DFT results

Compound, Symmetry, System, measured, Functional, Remark, Result
ZnBeTe₂, Pna2₁, -, -, an optimally tuned hybrid with spin-orbit coupling, -, computed VBM–CBM gap 2.8 eV
Mg₂Be₁₇, R3̄m, (101̄1)-oriented surface, -, r2SCAN, -, vacuum work function 4.2 eV
BaCo2F6, Fm-3m, "ion: F, by: vacancy, directions: 3", -, a learned potential (on structures that it relaxed and DFT didn't), -, F vacancy migration barrier for 3D diffusion (machine-learning potential) 0.43 eV
NaMo₃Se₃, P6₃/m, -, -, r2SCAN, -, electronic dielectric permittivity εel (r2SCAN meta-GGA) 44.49
CaP2O6, C2/c, -, -, HSE06, -, computed VBM–CBM gap 7.7 eV
Ni₅Pt₁₀CuZn₃Al, Pm, (113̄)-oriented surface, -, r2SCAN, "on the first side of (11−3), O next to Al, H to Pt", r2SCAN E_act for H₂O_ads dissociation 0.50 eV; r2SCAN transition-state energy for H₂O dissociation -0.14 eV
LaYO2(O2), P21/m, -, -, r2SCAN+rVV10, -, formation energy -3.2 eV per atom
SiC, Pbca, -, "SiC (4H, P63mc): hole mass 1 m_e (density-of-states)", r2SCAN, -, vertical energy gap from the conduction band edge to the next band up 0.07 eV; smallest energy separation to the next band among states near the valence band maximum 0.01 eV; mh* along the lightest direction 0.38 mₑ; mh* along the heaviest direction 2.05 mₑ; absolute VBM offset between spin channels 0.00 eV; energy separation to the next band at the valence band maximum 0.09 eV
GdIn₆GaSe₂₀, P2, -, -, r2SCAN+rVV10, -, formation energy -0.5 eV per atom
Li₂Ba₂Mg₂Al₂GeSiN₈, P4̄, "gap: HSE06, wavelength: 589, thickness: 500", -, r2SCAN, -, computed Kane parameter Ep for the transition across the lowest direct bandgap 0.11 eV
Tl₄SiCS₆, P1̄, (201̄)-oriented surface, -, r2SCAN+rVV10, -, surface energy σ 0.2 J/m²
VNiPt2, I4/mmm, -, -, r2SCAN, -, total magnetic moment per atom 0.0 μB per atom
Tl4MgTe3, I4/mcm, -, -, r2SCAN+rVV10, -, formation energy -0.5 eV per atom
Te₂SO₇, Pmn2₁, -, -, r2SCAN+D4, -, total magnetic moment per atom 0.0 μB per atom
TlInO₂(OH)₂, P2₁/c, (101̄)-oriented surface, -, r2SCAN+rVV10, about 1.0 eV less on a face of like energy, semi-local DFT ionization potential (IP) 7.07 eV; E_vac − E_CBM (semilocal DFT) 6.02 eV
WMnFeAl, F4̄3m, -, -, r2SCAN, -, B0 266 GPa
LuAgHg₂, Fm3̄m, -, -, r2SCAN, -, atomic volume 21 Å³/atom
Li₃Ir₈Ge₅, Pm3̄m, -, -, PBEsol, -, B0 230 GPa
In₂AlP₃, I4̄m2, -, -, "derived from HSE06, and from the study of doping limits (r2SCAN, against HSE06's band edges)", -, energy span from the hole-doping limit to the electron-doping limit 2.62 eV
CaZrO3, R-3, -, CaZrO3 (Pm-3m): volume 12.99 Å³/atom (diffraction), r2SCAN, -, atomic volume 14 Å³/atom
CoSb₂, P2₁2₁2, "(102)-oriented surface, ISPIN = 1", -, r2SCAN, -, surface energy σ 0.9 J/m²
LiHf₂S₄, Fd3̄m, (311)-oriented surface, -, r2SCAN+rVV10, -, surface energy σ 0.9 J/m²
Sc₃TiTa₄C₈, C2/m, -, -, r2SCAN, -, atomic volume 11 Å³/atom
RbTiVS₄, Cm, -, -, r2SCAN, -, shear modulus of elasticity 22 GPa; Young's modulus 56 GPa
CoNi₂, P3̄m1, -, -, r2SCAN, -, mass density 9.24 g/cm3; signed distance to the hull of all other phases (positive above) 19 meV per atom; E_coh per atom 4.65 eV per atom; total DOS at the Fermi energy 0.97 per eV per atom
Ba₃TiSnS₇, P6₃, -, -, r2SCAN+rVV10, -, total magnetic moment per atom 0.0 μB per atom
Ti₃Nb₂Ru₂, R3̄m, -, -, r2SCAN, -, formation energy -0.5 eV per atom
CrN₂, P6₃/mmc, "(101̄2)-oriented surface, ISPIN = 1", -, r2SCAN, -, vacuum work function 4.4 eV
NdScGe, I4/mmm, -, -, r2SCAN, -, shear modulus of elasticity 48 GPa; Young's modulus 118 GPa
TmNb₃MoS₈, Cmcm, -, -, r2SCAN, -, formation energy -1.5 eV per atom
CoCr₃Cl₁₂, C2/m, -, -, r2SCAN+U+rVV10, -, formation energy -1.2 eV per atom
Ca2Ta2O7, Fd-3m, -, -, "r2SCAN, Reuss's bound at 300 K", -, "BR (300 K, r2SCAN) 159.1 GPa"